Calculated properties

With GGA-PBE, we obtain for NiMo (P4/mmm) an elastic stiffness coefficient c13 of 192.6 GPa, an elastic stiffness coefficient c33 of 298.8 GPa, an elastic stiffness coefficient c44 of 141.5 GPa, a Drude ħω_p (rms average over x, y and z) of 6.768 eV, an in-plane Drude plasma frequency of 7.223 eV and an ωp ∥ c of 5.751 eV.
Calculations on WP (P-6m2) with GGA-PBE yield an elastic stiffness coefficient c13 of 169.9 GPa, an elastic stiffness coefficient c33 of 524.9 GPa, an elastic stiffness coefficient c44 of 178.9 GPa, a Poisson's ratio (Hill) of 0.250, a speed of sound (longitudinal, polycrystalline) of 5.970 km/s and a shear sound speed (polycrystalline) of 3.446 km/s.
With GGA-PBEsol, we obtain for Al₆P₅As (P3m1) an elastic stiffness coefficient c13 of 45.35 GPa, an elastic stiffness coefficient c33 of 162.1 GPa and an elastic stiffness coefficient c44 of 39.34 GPa.
With GGA-PBEsol, we obtain for Zr₂CoAuSn₂ (R3m) an elastic stiffness coefficient c13 of 86.68 GPa, an elastic stiffness coefficient c33 of 225.8 GPa, an elastic stiffness coefficient c44 of 71.49 GPa, a Poisson's ratio (Hill) of 0.286, a speed of sound (longitudinal, polycrystalline) of 4.884 km/s and a shear sound speed (polycrystalline) of 2.672 km/s.
With vdW-DF-C09, we obtain for ScIn₂AlO₆ (R3) an elastic stiffness coefficient c13 of 111.2 GPa, an elastic stiffness coefficient c33 of 234.3 GPa, an elastic stiffness coefficient c44 of 71.67 GPa, a Poisson's ratio (Hill) of 0.316, a speed of sound (longitudinal, polycrystalline) of 6.935 km/s and a shear sound speed (polycrystalline) of 3.598 km/s.
Calculations on TiSi₂C₃ (I4̄m2) with GGA-PBE yield an elastic stiffness coefficient c13 of 129.4 GPa, an elastic stiffness coefficient c33 of 319.4 GPa and an elastic stiffness coefficient c44 of 72.85 GPa.
With rev-vdW-DF2, we obtain for brucite (MgH₂O₂) an elastic stiffness coefficient c13 of 13.86 GPa, an elastic stiffness coefficient c33 of 71.04 GPa, an elastic stiffness coefficient c44 of 29.01 GPa and a Poisson's ratio (Hill) of 0.195. Experimentally, it has a C13 of 12 GPa (brucite, trigonal, single crystal, 300 K, Brillouin scattering), a C33 of 46.3 GPa (brucite, trigonal, single crystal, 300 K, Brillouin scattering) and a C44 of 21.7 GPa (brucite, trigonal, single crystal, 300 K, Brillouin scattering).
Calculations on BiIn₂GaO₆ (R3) with r²SCAN yield an elastic stiffness coefficient c13 of 120.0 GPa, an elastic stiffness coefficient c33 of 207.1 GPa, an elastic stiffness coefficient c44 of 57.38 GPa, a Poisson's ratio (Hill) of 0.345, a speed of sound (longitudinal, polycrystalline) of 5.619 km/s and a shear sound speed (polycrystalline) of 2.734 km/s.
Calculations on InBN2 (P-4m2) with GGA-PBE yield an elastic stiffness coefficient c13 of 140.3 GPa, an elastic stiffness coefficient c33 of 403.6 GPa, an elastic stiffness coefficient c44 of 112.2 GPa, a Poisson's ratio (Hill) of 0.273, a speed of sound (longitudinal, polycrystalline) of 7.475 km/s and a shear sound speed (polycrystalline) of 4.179 km/s.
With GGA-PBEsol, we obtain for CuIr (P4/mmm) an elastic stiffness coefficient c13 of 228.3 GPa, an elastic stiffness coefficient c33 of 267.5 GPa, an elastic stiffness coefficient c44 of 118.9 GPa, a Drude ħω_p (rms average over x, y and z) of 7.507 eV, an in-plane Drude plasma frequency of 8.059 eV and an ωp ∥ c of 6.258 eV.
Calculations on ordered In₀.₅Ga₀.₅S (P6̄m2) with PBE+D3(BJ) yield an elastic stiffness coefficient c13 of 12.17 GPa, an elastic stiffness coefficient c33 of 38.03 GPa, an elastic stiffness coefficient c44 of 10.44 GPa and a Poisson's ratio (Hill) of 0.254.
Calculations on InBSb2 (R3m) with GGA-PBE yield an elastic stiffness coefficient c13 of 36.63 GPa, an elastic stiffness coefficient c33 of 113.3 GPa, an elastic stiffness coefficient c44 of 23.29 GPa, a Poisson's ratio (Hill) of 0.312, an empirical Vickers hardness estimate of 3.218 GPa and a speed of sound (longitudinal, polycrystalline) of 3.690 km/s.
Calculations on ZrHfN2 (P4/mmm) with LDA yield an elastic stiffness coefficient c13 of 110.9 GPa, an elastic stiffness coefficient c33 of 653.1 GPa, an elastic stiffness coefficient c44 of 127.3 GPa, a Poisson's ratio (Hill) of 0.252, a speed of sound (longitudinal, polycrystalline) of 6.970 km/s and a shear sound speed (polycrystalline) of 4.011 km/s.
With r2SCAN+D3(BJ), we obtain for ordered GaTe₀.₅Se₀.₅ (P6₃mc) an elastic stiffness coefficient c13 of 8.39 GPa, an elastic stiffness coefficient c33 of 35.38 GPa and an elastic stiffness coefficient c44 of 9.75 GPa.
Calculations on PtAu (R3̄m) with r²SCAN yield an elastic stiffness coefficient c13 of 169.0 GPa, an elastic stiffness coefficient c33 of 275.3 GPa, an elastic stiffness coefficient c44 of 28.38 GPa, a Poisson's ratio (Hill) of 0.398, a speed of sound (longitudinal, polycrystalline) of 3.704 km/s and a shear sound speed (polycrystalline) of 1.526 km/s.